First-principles data

According to DFT-r2SCAN, Ti8O13 (space group P-1, triclinic) has a shear modulus of 76 GPa and a modulus of elasticity in tension of 203 GPa.
At the RPBE level, the CaNiGe2 (131) surface (space group Cmcm, orthorhombic) (slab: large) shows a DFT-RPBE adsorption energy E_ads of S of -1.343 eV.
According to r2SCAN+rVV10, the (111) surface of Ca3Zr2O7 (space group Cmcm) has a specific surface energy of 1.3 J/m2.
At the DFT-r2SCAN level, Ti4NiAl11 (space group P4mm, tetragonal) shows an enthalpy of formation of -0.4 eV per atom.
At the HSE06 with spin-orbit coupling where it matters, at 300 K level, NdGaO3 (space group Pnma, orthorhombic) (remark: without spin-orbit coupling) shows an n-type DOS effective mass m_d* at the HSE06 level of 0.46 m0.
At the DFT-HSE06 level, AgCu2PSe4 (space group I-42m) shows an enthalpy of formation of -0.3 eV per atom.
At the DFT-r2SCAN level, the (3-1-21) surface of Rh4GaGe3 (space group R3) shows a specific surface energy of 1.5 J/m2.
According to DD-r2SCANH with spin-orbit coupling, PtSnO4 (space group P2/m, monoclinic) has a theoretical electronic band gap of 1.9 eV.
At the r2SCAN+rVV10 level, the CsTeF5 (110) surface (space group Pbcm, orthorhombic) (remark: perhaps lowered by a distortion) shows a specific surface energy of 0.2 J/m2.
According to DFT-HSE06, LiNbO3-type MgSnO3 has a magnetization M of 0.0 μB per atom.
At the DFT-r2SCAN level, GdCo3B2 (space group P6/mmm, hexagonal) (remark: the magnetic order is undecided) shows a highest magnetic moment on any atom of 7.04 μB, a magnetisation μ_0M of 0.00 T and an absolute value of the spin polarization at E_F of 0.00 %. In the lab, it shows a saturation moment per atom of 1.09 μB (magnetization at 4.2 K up to 7 T).
According to r2SCAN+rVV10, the Sr2NiCu (0001) surface (space group P63/mmc, hexagonal) (no spin) has an E_vac − E_F of 2.8 eV.